When hexagonal CuS is calculated with rVV10, the lattice constant a is 3.826 Å and the lattice constant c is 16.632 Å. As measured, it has a = 3.794, c = 16.341 Å (covellite, single crystal, single-crystal XRD).

We ran optB88-vdW on BaGa4Se7 (space group Pc) and found that its lattice constant a is 7.731 Å, its lattice constant b is 6.600 Å, its lattice constant c is 14.852 Å and its cell angle β is 121.16 degrees. In experiments on it, a = 7.625, b = 6.511, c = 14.702 Å (X-ray diffraction, on the paper's own axes).

We ran vdW-DF-cx on 1T-NiTe2 (space group P-3m1) and found that its lattice constant a is 3.844 Å and its lattice constant c is 5.172 Å. Experimentally, it has a = 3.861, c = 5.297 Å (CdI2 type).

When titanite-type CaSi2O5 (space group C2/c) is calculated with r2SCANh, the lattice constant a is 6.340 Å, the lattice constant b is 8.373 Å, the lattice constant c is 6.548 Å and the cell angle β is 113.36 degrees. As measured, it has a = 6.342 Å (single crystal, single-crystal X-ray diffraction at room pressure, on the paper's own axes).

We ran BLYP on Rb2In2(Te4O10)(TeO3)2 (space group P-1) and found that its lattice constant a is 5.949 Å, its lattice constant b is 7.934 Å, its lattice constant c is 11.528 Å, its cell angle α is 80.08 degrees, its cell angle β is 89.67 degrees and its cell angle γ is 72.16 degrees.

We ran rVV10 on Ag8SnSe6 (space group Pmn21) and found that its lattice constant a is 8.180 Å, its lattice constant b is 7.896 Å and its lattice constant c is 11.186 Å. When Ag8SnSe6 (Pmn21) is measured, a = 7.917, b = 7.822, c = 11.045 Å (on the paper's own axes).

We ran PBEsol on perovskite RbMnF3 (space group Pm-3m) and found that its lattice constant a is 4.207 Å. In the lab, RbMnF3 (Pm-3m) shows a = 4.24 Å.

When FeOCl (space group Pmmn) is calculated with PBEsol, the lattice constant a is 3.323 Å, the lattice constant b is 3.641 Å and the lattice constant c is 8.135 Å. Experimentally, FeOCl (Pmmn) has a = 3.79 Å (on the paper's own axes).